Calculated properties

Zn6Mn5Ge3N14 (space group P1, No. 1) by DFT-r2SCAN -> volume 11.3 Å³ per atom
KTlIn2Te4 (space group I422, No. 97) by r2SCAN+rVV10 -> density 6.17 g/cm³, energy above competing phases -5 meV/atom, cohesive energy 3.01 eV/atom
CdVO3 (space group Pnma, No. 62) by HSE06, on the structure from r2SCAN+U -> electronic permittivity 4.03
Na3In2Hf4N8F (space group R-3m) by DFT-HSE06 -> lattice thermal conductivity in its best direction at 300 K by the Boltzmann equation in HSE06 12.84 W/(m K)
InP by DFT-r2SCAN -> shear modulus 34 GPa, Young's modulus 88 GPa [expt.: shear modulus = 34.3 GPa (isotropic average of measured elastic constants), Young's modulus = 89 GPa]
NaAgTa2N4 (space group P-3m1) by HSE06, of the electrons alone, at long wavelengths -> birefringence 0.771, refractive index 2.851
Hf3V4O16 (space group P-1, No. 2) by r2SCAN+U -> volume 14.4 Å³ per atom
PbZnTe2 (space group R3m, No. 160) by DFT-HSE06 -> calculated least direct gap 1.51 eV, density 6.58 g/cm³, energy above competing phases 78 meV/atom
NiTaVO6 (space group C2/m, No. 12), (100) facet by DFT-r2SCAN -> surface energy 0.83 J/m²
Mg4P6N12Te (space group I-43m, No. 217), (211) facet by DFT-r2SCAN (remark: may be polar) -> surface energy 2.05 J/m²
Cs3NiO3 (space group Pbca, No. 61) by r2SCAN+U -> volume 23.1 Å³ per atom
ordered Ga0.5Al0.5N (space group P3m1, No. 156) by DFT-r2SCAN -> shear modulus 122 GPa, Young's modulus 306 GPa
Y2MgHfO6 (space group P21/c) by DFT-r2SCAN -> volume 12.1 Å³ per atom
Si2Te3 (space group C2/c, No. 15) by r2SCAN's bands fitted to HSE06's (with spin-orbit coupling) -> band gap of the bands used, in HSE06 with spin-orbit coupling 2.34 eV
NaGeSi2As3 (space group P63, No. 173) by r2SCAN, of the electrons alone, at long wavelengths -> birefringence 0.071, refractive index 4.104
SrAuAl4 (space group Cmcm, No. 63), (001) facet by DFT-r2SCAN -> surface energy 0.89 J/m²
ZrNbN (space group P4/mmm), spin-orbit: if heavy by DFT-r2SCAN -> logarithmic mean energy of the phonons that couple in r2SCAN, with any correction for spin-orbit coupling 20.5 meV, London penetration depth without defects in r2SCAN, with any correction for spin-orbit coupling 56 nm, coherence length without defects in r2SCAN, with any correction for spin-orbit coupling 48 nm, spread of the superconducting gap over the Fermi surface in r2SCAN, with any correction for spin-orbit coupling 40 %, product of λ and the phonons' mean square energy in r2SCAN, with any correction for spin-orbit coupling 600 meV²
ordered MoTe1.5Se0.5 (space group P63/mmc, No. 194) by DFT-HSE06 -> calculated least direct gap 1.27 eV
ZnGa2SnP4 (space group I-42m, No. 121), temperature: 300, grain: 20 by Boltzmann equation in r2SCAN -> mean lattice thermal conductivity at 300 K by the Boltzmann equation in r2SCAN 50.21 W/(m K), lattice thermal conductivity in its worst direction at 300 K by the Boltzmann equation in r2SCAN 48.78 W/(m K), ratio of the best direction's lattice thermal conductivity to the worst's at 300 K by the Boltzmann equation in r2SCAN 1.04, mean width of the phonons, as a share of their frequency, at 300 K by the Boltzmann equation in r2SCAN 0.42 %, share of the lattice thermal conductivity that is tunnelling between modes at 300 K by the Boltzmann equation in r2SCAN 0.15 %, mean lattice thermal conductivity in r2SCAN at 300 K in grains of 20 nm 4.77 W/(m K)
ordered GeTe0.8Se0.2 (space group R3m, No. 160) by r2SCAN+rVV10 -> calculated band gap 0.57 eV
KYCu2B2S6 (space group P-3, No. 147) by DFT-HSE06 -> formation energy -0.98 eV per atom
Au2SnSb (space group P63/mmc, No. 194) by DFT-r2SCAN -> net magnetic moment 0.00 μB per atom
LaRhAs (space group I41md), spin-orbit: if heavy by anisotropic Eliashberg theory in r2SCAN -> superconducting temperature by anisotropic Eliashberg theory in r2SCAN, with any correction for spin-orbit coupling 1.9 K
CsLuSnS4 (space group P-1, No. 2) by HSEsol -> static dielectric constant 10.1